Calculated properties

1. ordered Mg0.25Cd0.75O in Cmmm, No. 65: r2SCAN meta-GGA theoretical band gap 0.51 eV
2. SnAu4S2F4 in P4/mnc, No. 128: HSE06 hybrid DFT theoretical band gap 2.02 eV
3. W3Sn2K2O12 in I213, No. 199: HSE06 hybrid DFT theoretical band gap 4.43 eV
4. LaLiTe2 in R-3m, No. 166: HSE06 hybrid DFT theoretical band gap 1.59 eV
5. MgLi2SiTe2Se2 in Pc, No. 7: r2SCAN meta-GGA theoretical band gap 2.35 eV
6. Sn2Cu2Co3Hf3Sc2Sb3 in R3m, No. 160: DD-r²SCANH with spin-orbit coupling theoretical band gap 0.77 eV
7. Bi11Ni7CoZrEr10 in P1, No. 1: HSE06 hybrid DFT (remark: 4f levels left out) theoretical band gap 0.00 eV
8. Zr3Mg2CaN6 in P-3m1, No. 164: r2SCAN meta-GGA theoretical band gap 1.18 eV
9. Zn2Bi6Te4Se2S5 in P3m1, No. 156: HSE06 hybrid DFT theoretical band gap 0.26 eV
10. NaLa4InGe2Te3 in P3m1: r2SCAN meta-GGA theoretical band gap 0.11 eV
11. BeCN2 in P-3c1, No. 165: HSE06 hybrid DFT theoretical band gap 3.46 eV
12. BiSb2AsO6 in P-1, No. 2: r2SCAN meta-GGA theoretical band gap 2.86 eV
13. Y2BaO4 in Pnma, No. 62: HSE06 hybrid DFT theoretical band gap 4.86 eV
14. Cr2CuSe4 in Fd-3m, No. 227: r2SCAN meta-GGA theoretical band gap 0.00 eV; vs experiment: band gap 0 eV (spinel, metallic, no gap)
15. MoTe7S4O27F in P1, No. 1: r²SCAN+rVV10 theoretical band gap 1.90 eV
16. SnPtTe in Pca21, No. 29: HSE06 hybrid DFT theoretical band gap 0.18 eV
17. W3SeF16 in P-1, No. 2: DD-RSH-CAM with spin-orbit coupling theoretical band gap 3.82 eV
18. K15CuSi16O16N16 in P1: r2SCAN meta-GGA theoretical band gap 4.02 eV
19. SnSi2Se4S2 in Ibam, No. 72: HSE06 hybrid DFT theoretical band gap 2.73 eV
20. TaTlF8 in Fmm2, No. 42: HSE06 hybrid DFT theoretical band gap 5.46 eV
21. Sn2Pd10CsTe4 in P4/mmm, No. 123: r²SCAN+rVV10 theoretical band gap 0.00 eV
22. Co15Zn7CuPbS32 in R3m, No. 160: r2SCAN meta-GGA theoretical band gap 0.58 eV
23. Bi4O7 in P-1: DD-r²SCANH with spin-orbit coupling theoretical band gap 2.74 eV; vs experiment: band gap 1.89 eV (optical gap quoted from earlier work)
24. Ba5K2Cs2O7 in P-3m1, No. 164: HSE06 hybrid DFT theoretical band gap 2.44 eV
25. Au8PdRh6Ru9 in C2/m, No. 12: r2SCAN meta-GGA theoretical band gap 0.00 eV
26. BiMg2SbAs2Br4 in R3m: HSE06+D3 theoretical band gap 1.44 eV
27. Mo2O9S in P-1, No. 2: DD-r²SCANH with spin-orbit coupling theoretical band gap 3.41 eV
28. Zn2SbI in I-42d, No. 122: HSE06 hybrid DFT theoretical band gap 2.08 eV
29. AlLiSi2As4 in I-4, No. 82: HSE06 hybrid DFT theoretical band gap 1.76 eV
30. VMg2O3 in Immm, No. 71: HSE06 hybrid DFT theoretical band gap 3.27 eV
31. GaKSe2 in C2/c, No. 15: HSE06 hybrid DFT theoretical band gap 2.96 eV
32. ordered Hg0.5Cd1.5OF2 in Ibca, No. 73: r²SCAN+rVV10 theoretical band gap 1.80 eV